First-principles data

According to PET-OMat-S (machine-learned potential), Y₃Ga₃Zn₂N₂ [No. 166] has a volume of 20 A^3/atom.
At the DFT-PBEsol level, NiSiP₂ [No. 115] shows a volume of 16 A^3/atom.
At the DFT-HSE06 level, NbTaCu₂Al₄ [No. 5] shows a volume of 15 A^3/atom.
According to DFT-r2SCAN, Si₅S₆ [No. 12] (-0.8% uniaxial strain along [100]) has a volume of 18 A^3/atom.
At the DFT-r2SCAN level, Be2Ge2P3As [C2] shows a volume of 18 A^3/atom.
According to r2SCAN-L, HgGeTeO₆ [No. 149] has a volume of 13 A^3/atom.
At the DFT-r2SCAN level, Mg₂Sn₂P₃Sb [No. 5] shows a volume of 27 A^3/atom.
According to PET-OMat-S (machine-learned potential), Cd₄Zn₂S₃Te₃ [No. 8] (+0.5% biaxial strain in the (001) plane) has a volume of 29 A^3/atom.
At the DFT-PBEsol level, ordered Hf₃Te₀.₇₅S₀.₂₅ [No. 1] (+3.6% biaxial strain in the (001) plane) shows a volume of 22 A^3/atom.
According to DFT-r2SCAN, Zn2STe [I-42d] has a volume of 24 A^3/atom.
At the DFT-r2SCAN level, KNiSbBr₂Cl₄ [No. 5] shows a volume of 30 A^3/atom.
At the HSE03 level, Ca₂SmIr [No. 63] shows a volume of 31 A^3/atom.
According to PET-OMat-S (machine-learned potential), beta-BaB₂O₄ has a volume of 14 A^3/atom. In the lab, BaB2O4 (R3c) shows a volume of 13.70 Å³/atom (153 K, diffraction).
According to rev-vdW-DF2, NbP [I41md] has a volume of 16 A^3/atom.
According to MACE-MPA-0+D3(BJ) (machine-learned potential), Cu₂SO₄ [No. 13] has a volume of 13 A^3/atom.
According to EAM (force field), Ag₄Co [No. 72] has a volume of 17 A^3/atom.
At the DFT (LDA) level, Zr₃Fe₂Cu [No. 123] shows a volume of 15 A^3/atom.
According to DFT-PBEsol, ordered Hf₀.₂Ti₀.₈W [No. 123] has a volume of 16 A^3/atom.
At the DFT-PBEsol level, Nb₂WCo₅Ni₄ [No. 25] shows a volume of 12 A^3/atom.
According to MACE-MPA-0 (machine-learned potential), Fe₃Rh₂ [No. 123] has a volume of 13 A^3/atom.
At the r2SCAN+SOC level, Zr2GaB [R-3m] (+0.5% biaxial strain in the (11-20) plane) shows a volume of 18 A^3/atom.
At the DFT-PBEsol level, CdZn3O4 [R-3m] (-1% biaxial strain in the (0001) plane) shows a volume of 10 A^3/atom.
At the PET-MAD-S 1.6 (machine-learned potential) level, RbK₂Cu₃Bi₂ [No. 166] shows a volume of 30 A^3/atom.
According to optB88-vdW, Pb2Hg3SnS6 [P3m1] has a volume of 24 A^3/atom.